Computed values

LiSnNO [Pmmn] by MACE-MPA-0 (machine-learned potential) => volume 11.1 Å3/atom
Ti2I5Br [Amm2], +1% biaxial strain in the (001) plane by HSE06+D3 => volume 36.9 Å3/atom
Hg$_2$Sn$_2$AsSb$_3$ [Fmm2] by SevenNet-l3i5 (machine-learned potential) => volume 34.5 Å3/atom
Ti$_2$Co$_3$Al$_3$ [P4mm] by EAM (force field) => volume 14.7 Å3/atom
CoPd4Ni2Cu [P4mm] by HSE06 hybrid DFT (remark: doubtful: it relaxed to a cell whose proportions differ from the given one's by over 8%) => volume 13.7 Å3/atom
VSi$_2$C$_3$ [Cmc2$_1$], ordering with Cmc21 symmetry, 33% of pairs unlike by r2SCAN meta-GGA => volume 10.6 Å3/atom
BiAs$_5$Se$_6$Te$_3$ [P3m1] by r2SCAN+D3(BJ) => volume 25.4 Å3/atom
VPSe [Immm] by GGA-PBEsol => volume 14.9 Å3/atom
Cu$_2$Co$_2$TeO$_6$ [C2/m] by r2SCAN meta-GGA => volume 11.2 Å3/atom
SrCa$_3$Mg$_4$ [P4/mmm] by GGA-PBEsol => volume 31.5 Å3/atom
VCr$_5$ [Cmmm] by PET-OMat-S (machine-learned potential) => volume 11.8 Å3/atom
InGa$_3$AsSb$_3$ [Amm2] by BEEF-vdW => volume 30.5 Å3/atom
CsGeO$_6$I [P312] by r2SCAN meta-GGA => volume 16.8 Å3/atom
KLi2IrH6 [P-3m1] by SG4 => volume 13.0 Å3/atom
MgZn$_5$Se$_4$Te$_2$ [P31m] by GGA-PBEsol => volume 24.9 Å3/atom
ZrTaPt$_8$ [Cmmm] by HSE06 hybrid DFT => volume 15.8 Å3/atom
KGaGeO$_4$ [I$\bar{4}$], ordering with I$\bar{4}$ symmetry, 33% of pairs unlike by r2SCAN meta-GGA => volume 16.4 Å3/atom
Sc$_3$In$_2$N$_5$ [Immm], biaxial ε$_∥$ = -1.5%, (100) plane by GGA-PBEsol => volume 11.5 Å3/atom
chalcopyrite ZnSnAs$_2$ by PET-OMat-S (machine-learned potential) => volume 26.3 Å3/atom [experiment: volume = 25.04 Å³/atom (diffraction)]
C$_6$F$_4$S$_4$ [P2$_1$/c] by r2SCAN+D3(BJ) => volume 15.4 Å3/atom
Hg4Mg3Se2Te5 [R3m] by r2SCAN meta-GGA => volume 32.8 Å3/atom
SnPbMg$_2$Se$_2$Te$_2$ [P3m1], biaxial ε$_∥$ = -3%, (0001) plane by SCAN => volume 30.4 Å3/atom
BePbHgSe$_3$ [Cm] by r2SCAN meta-GGA => volume 27.1 Å3/atom
Ta3NbW2C3 [P3m1] by r2SCAN meta-GGA => volume 13.4 Å3/atom